DFT results

According to DFT-PBEsol, Y2InGaS6 [P-6m2] has a density of 3.966 g/cm³, a mean distance to the nearest neighbour of 2.510 Å, a lattice constant a of 4.221 Å, a lattice constant c of 15.05 Å and a mean distance from the S site to its first shell of neighbours of 2.573 Å. According to PW91, Zn₂MgO₃ [P6₃mc, no. 186] (at 3 GPa) has a volume of 11.9 Å³/atom. At the DFT (LDA) level, Fe3Ag [Pm-3m] shows a formation energy of 0.39 eV/atom. According to PET-OMat-S (machine-learned potential), TiHfSr₂O₆ [P4/mmm, no. 123] has a volume of 13.3 Å³/atom. At the DFT-PBEsol level, Sn₄PbSe₅ [I4/mmm, no. 139] shows a formation energy of -0.46 eV/atom. At the DFT-PBEsol level, Ta₈CN₇ [Pm, no. 6] shows a formation energy of -0.81 eV/atom. At the DFT-r2SCAN level, GaAlN₂ [R3̄m, no. 166] shows a formation energy of -0.80 eV/atom. According to PET-OMat-S (machine-learned potential), wurtzite CdS [P63mc] has a volume of 26.2 Å³/atom. Measurements on it find a volume of 25.12 Å³/atom (diffraction). According to DFT-PBEsol, GeSSe [C2] has a computed band gap of 1.56 eV. According to DFT-PBEsol, HfSi₅Ge₆ [P4̄m2, no. 115] has a density of 4.649 g/cm³, a mean distance to the nearest neighbour of 2.424 Å, a lattice constant a of 3.939 Å, a lattice constant c of 17.37 Å and a mean distance from the Hf site to its 4 nearest neighbours of 2.634 Å. According to DFT-r2SCAN, CrBa₂AsO₆ [Fm3̄m, no. 225] has a largest spin moment on one atom of 2.820 μB. According to DFT-PBEsol, PtSTe [F4̄3m, no. 216] has a volume of 24.7 Å³/atom. According to MACE-MPA-0 (machine-learned potential), In₃CoLu₂ [P6₃/mmc, no. 194] (+1.2% uniaxial strain along [0001]) has a volume of 21.7 Å³/atom. According to GW (G₀W₀@PBE), LaAlO3 [P3m1] has a computed band gap of 3.34 eV. Measurements on LaAlO3 (R-3c) find a band gap of 5.6 eV (single crystal, optical measurement). At the LAK level, Si₃Ge₂Sn [P3m1, no. 156] (+3.6% biaxial strain in the (0001) plane) shows a volume of 25.7 Å³/atom. At the r²SCAN+D3(BJ) level, CuScO2 [Fm-3m] (at 8 GPa) shows a computed smallest direct gap of 2.709 eV. In the lab, CuScO2 (3-layer polytype, R-3m) at ambient pressure shows an optical gap of 3.88 eV (powder, UV-vis absorption spectra). At the DFT-PBEsol level, Cu2InAlO4 [C2/m] shows a shortest distance from Cu to its first shell of neighbours of 1.837 Å and a longest distance from Cu to its first shell of neighbours of 1.844 Å. At the PET-MAD-S 1.6+D3(BJ) (machine-learned potential) level, ZnMg₂O₃ [C2/m, no. 12] (-2% biaxial strain in the (001) plane) shows a volume of 9.1 Å³/atom. At the DFT-PBE level, SrBa₄O₅ [I4/mmm, no. 139] shows a volume of 21.3 Å³/atom. According to RPBE, a sheet of TaLuS₂Se₂ (+0.5% biaxial strain in its plane) (remark: doubtful) has an electron affinity of 5.61 eV. According to rVV10, PtMoTe₄ [P6̄m2, no. 187] has a formation energy of -0.08 eV/atom. According to HSE06@PBE, ferroelectric lithium niobate (+2.4% biaxial strain in the (11-20) plane, other dimensions held) has a computed smallest direct gap of 5.397 eV. Experimentally, unstrained LiNbO3 (R3c) has a smallest direct gap of 3.8 eV (single crystal, optical absorption). According to Stillinger-Weber (force field), ZnHg₂S₂Se [P3m1, no. 156] (-2% uniaxial strain along [1-100]) (remark: without LO-TO splitting) has a highest zone-center phonon of 425 cm-1. At the EAM (force field) level, AlCuAg [C2/m, no. 12] (remark: doubtful: it relaxed to a cell whose proportions differ from the given one's by over 8%) shows a bulk modulus of 125 GPa.